Simulation summary

When cadmium hafnate (space group R-3) is calculated with r²SCAN (remark: without LO-TO splitting), the highest-frequency Γ mode without LO–TO splitting is 655 1/cm.
We ran Stillinger-Weber (force field) on Zn3Hg2SSe4 (space group R3m) (remark: without LO-TO splitting) and found that its highest-frequency Γ mode without LO–TO splitting is 408 1/cm.
When Zr3MgN (space group Pmmm) (-1.2% strain applied along the [100] axis) is calculated with GGA-PBEsol (remark: without LO-TO splitting), the highest-frequency Γ mode without LO–TO splitting is 596 1/cm.
When Ca5SeS3Te (space group Cm) (at the lattice parameters of Sr5SeS3Te) is calculated with GGA-PBEsol (remark: without LO-TO splitting), the highest-frequency Γ mode without LO–TO splitting is 202 1/cm.
When Hg3ZnS2Se2 (space group Cmm2) is calculated with r²SCAN (remark: without LO-TO splitting), the highest-frequency Γ mode without LO–TO splitting is 273 1/cm.
When Ta2NbNi (space group P4/mmm) is calculated with HSE (remark: without LO-TO splitting), the highest-frequency Γ mode without LO–TO splitting is 238 1/cm.
When Cu2AgRh (space group Pmm2) is calculated with GGA-PBEsol (remark: without LO-TO splitting), the highest-frequency Γ mode without LO–TO splitting is 238 1/cm.
We ran HSE on AlZn2Au3 (space group Cmmm) (at p = 5 GPa) (remark: without LO-TO splitting) and found that its highest-frequency Γ mode without LO–TO splitting is 266 1/cm.
We ran HISS on Ta4Pt (space group Fmmm) (remark: without LO-TO splitting) and found that its highest-frequency Γ mode without LO–TO splitting is 181 1/cm.
When Pt2B (space group P6_3/mmc) is calculated with r²SCAN (remark: without LO-TO splitting), the highest-frequency Γ mode without LO–TO splitting is 515 1/cm.
We ran HSE on CdAgZn (space group P-6m2) (remark: without LO-TO splitting) and found that its highest-frequency Γ mode without LO–TO splitting is 159 1/cm.
We ran B3LYP on Mg3Se2Te (space group Imm2) (remark: without LO-TO splitting) and found that its highest-frequency Γ mode without LO–TO splitting is 284 1/cm.
When Be2MgP2 (space group P-3m1) (at the lattice parameters of MgBe2As2) is calculated with GGA-PBEsol (remark: without LO-TO splitting), the highest-frequency Γ mode without LO–TO splitting is 477 1/cm.
When cadmium gallate (space group P-42m) ((001)-plane biaxial strain: +2.4%) is calculated with r²SCAN (remark: without LO-TO splitting), the highest-frequency Γ mode without LO–TO splitting is 675 1/cm.
When Au2Rb5CsBr4 (space group C2/m) ((001)-plane biaxial strain: -1%) is calculated with GGA-PBEsol (remark: without LO-TO splitting), the highest-frequency Γ mode without LO–TO splitting is 90 1/cm.
We ran GGA-PBEsol on NbHfYO6 (space group P-31c) (at the lattice parameters of LaHfNbO6) (remark: without LO-TO splitting) and found that its highest-frequency Γ mode without LO–TO splitting is 667 1/cm.
We ran GGA-PBEsol on ScGe2GaSeS4 (space group Cm) (at the lattice parameters of ScGe2SbSeS4) (remark: without LO-TO splitting) and found that its highest-frequency Γ mode without LO–TO splitting is 288 1/cm.
When In2Sc2BN5 (space group R3m) is calculated with HSE (remark: without LO-TO splitting), the highest-frequency Γ mode without LO–TO splitting is 750 1/cm.
We ran r²SCAN on Sr2AsI (space group R-3m) (-1.5% uniaxial strain along [1-100]) (remark: without LO-TO splitting) and found that its highest-frequency Γ mode without LO–TO splitting is 158 1/cm.
When NiAuSn4 (space group P4/mmm) is calculated with HSE (remark: without LO-TO splitting), the highest-frequency Γ mode without LO–TO splitting is 163 1/cm.
When AlHg3La (space group I4mm) is calculated with r²SCAN (remark: without LO-TO splitting), the highest-frequency Γ mode without LO–TO splitting is 295 1/cm.
When Sn2Zn4CdMg5 (space group I4/mmm) is calculated with GGA-PBEsol (remark: without LO-TO splitting), the highest-frequency Γ mode without LO–TO splitting is 243 1/cm.
When hexagonal molybdenum phosphide (+2.25% shear, axes [11-20] and [1-100]) is calculated with vdW-DF-C09 (remark: without LO-TO splitting), the highest-frequency Γ mode without LO–TO splitting is 412 1/cm. As measured, unstrained MoP (P-6m2) has a highest zone-centre phonon of 409 cm⁻¹ (single crystal, Raman at room temperature).
We ran GGA-PBEsol on MoTi5 (space group Cmmm) (at the lattice parameters of V5Mo) (remark: without LO-TO splitting) and found that its highest-frequency Γ mode without LO–TO splitting is 327 1/cm.